Simulation summary

- PbSbO2Br (P21/m, no. 11): DD-PBE0+SOC calculated bandgap energy 3.63 eV [lab value: PbSbO2Br (alloy, I4/mmm): band gap = 2.67 eV (UV/Vis diffuse reflectance)]
- stannite copper cadmium tin selenide: SOGGA (remark: without LO-TO splitting) maximum zone-center phonon frequency (no LO-TO splitting) 228 cm^-1
- Zr3ON (R-3): SevenNet-l3i5 (machine-learned potential) enthalpy of formation -1.75 eV per atom
- In2AlGaP2Sb2 (Cm), -0.8% biaxial strain in the (010) plane: DFT-HSE06 a 14.04 Å, b-axis lattice constant 4.257 Å, lattice constant c 7.295 Å, mass density 4.888 g/cc, average nearest-neighbour interatomic distance 2.496 Å, distance from antimony to the closest atom in its first coordination shell 2.630 Å
- Hf2SnSb3 (P-4m2, no. 115): AM05 cell volume per atom 23.1 Å³ per atom
- Li3InAl2Se6 (I-4, no. 82): DFT-r2SCAN (remark: without LO-TO splitting) maximum zone-center phonon frequency (no LO-TO splitting) 400 cm^-1
- RhNbO4 (Cmmm, no. 65): DFT (LDA) density of electronic states g(E) within roughly 0.2 eV on either side of the Fermi level 0.308 states/eV per atom
- Zr3SeS (Cmcm): DFT-PBEsol cell volume per atom 19.8 Å³ per atom
- Y2SeSCl2 (Pmm2): HSE06+D3 calculated bandgap energy 3.56 eV
- L21 MnFe2Ga (Fm-3m): DFT-r2SCAN (remark: not the ground state) enthalpy of formation 0.05 eV per atom
- TaPt (Cmcm, no. 63): EAM (force field) cell volume per atom 17.0 Å³ per atom
- LuSc2N (R-3m, no. 166): MS-PBEl enthalpy of formation -0.85 eV per atom
- half-Heusler TiPtGe, -1.5% (110) biaxial strain: SCAN+rVV10 E(ε) − E(0) 6.891 meV atom⁻¹, mean in-plane stress (negative in compression) -4.842 GPa
- Pt2GeSi (Cm): DFT (LDA) (remark: doubtful: it relaxed to a cell whose proportions differ from the given one's by over 8%) density of electronic states g(E) within roughly 0.2 eV on either side of the Fermi level 0.315 states/eV per atom, mean Fermi speed 10.08 10⁵ m/s
- HfTi3Rh4As4 (P-43m): SOGGA11 average electron effective mass 0.69 mₑ
- MgHg3S2Te2 (R3m, no. 160): DFT-r2SCAN cell volume per atom 30.2 Å³ per atom
- zinc-blende ZnS (F-43m, no. 216), applied [110]–[001] shear of +3%: DFT-PBEsol (remark: without LO-TO splitting) maximum zone-center phonon frequency (no LO-TO splitting) 282 cm^-1 [lab value: unstrained ZnS (F-43m): highest zone-centre phonon = 276.9 cm⁻¹ (inelastic neutron scattering at room temperature)]
- Mn3ZnC (Pm-3m): DFT-r2SCAN cell volume per atom 12.5 Å³ per atom
- CaCd2Ga2N4 (Cm, no. 8): DFT-r2SCAN Cd-site bond length averaged over the 4 nearest neighbours 2.333 Å
- Ag2SiSTe2 (Cmc21, no. 36): DFT-PBEsol calculated bandgap energy 0.34 eV
- Sc2N (R-3m, no. 166): DFT-HSE06 density of electronic states g(E) within roughly 0.2 eV on either side of the Fermi level 0.569 states/eV per atom, mean Fermi speed 3.622 10⁵ m/s, G_H 60.04 GPa, polycrystalline Young's modulus (Hill) 152.1 GPa, second-order elastic constant C11 261.8 GPa, second-order elastic constant C12 69.26 GPa
- In2NAs (P3m1, no. 156): DFT-r2SCAN density of electronic states g(E) within roughly 0.2 eV on either side of the Fermi level 0.158 states/eV per atom, mean Fermi speed 3.722 10⁵ m/s, direction-averaged ω_p 2.067 eV, ω_p (basal plane) 2.266 eV, mean ρ_0 × λ over crystal directions 54.84 10⁻¹⁶ Ω m², ρλ perpendicular to the c-axis 44.06 10⁻¹⁶ Ω m²
- Ta2HfW5 (P-4m2, no. 115): PBEsol+SOC cell volume per atom 16.4 Å³ per atom
- ordered Ba0.75Sr0.25 (Cmmm, no. 65): DFT-r2SCAN lowest optical-branch frequency at the BZ center (negative for an imaginary mode) 19.68 cm^-1, electron-phonon interaction constant lambda 0.228, electron mean free path (EMFP) at 300 K 11.86 nm
- distrontium silicate (Sr2SiO4) (I4/mmm, no. 139): AM05 average electron effective mass 0.53 mₑ
- LiCuInAlTeS3 (P1): PET-OMAD-S+D3(BJ) (machine-learned potential) transverse acoustic velocity v_T in polycrystalline form 2.216 km/s, elastic Debye temperature θ_D 267.6 K
- MgPtCuTl (F-43m, no. 216): DFT-HSE06 density of electronic states g(E) within roughly 0.2 eV on either side of the Fermi level 0.250 states/eV per atom, mean Fermi speed 13.43 10⁵ m/s, G_H 20.64 GPa, polycrystalline Young's modulus (Hill) 58.20 GPa, second-order elastic constant C11 112.1 GPa, second-order elastic constant C12 105.6 GPa
- Ir2InPb (P4/mmm), on the lattice of Ir2InGa: DFT-r2SCAN lowest optical-branch frequency at the BZ center (negative for an imaginary mode) 99.13 cm^-1
- YScO2 (R-3m, no. 166): DFT-HSE06 cell volume per atom 16.6 Å³ per atom
- Pb3SeO4I2 (Amm2, no. 38): MS-B86bl average electron effective mass 0.57 mₑ
- TaZn2Al (P4/mmm): OFR2 enthalpy of formation -0.19 eV per atom
- TaCu (P-6m2, no. 187): HSE12s+SOC density of electronic states g(E) within roughly 0.2 eV on either side of the Fermi level 0.519 states/eV per atom, mean Fermi speed 5.926 10⁵ m/s, G_H 54.64 GPa, polycrystalline Young's modulus (Hill) 146.4 GPa, second-order elastic constant C11 256.0 GPa, second-order elastic constant C12 163.2 GPa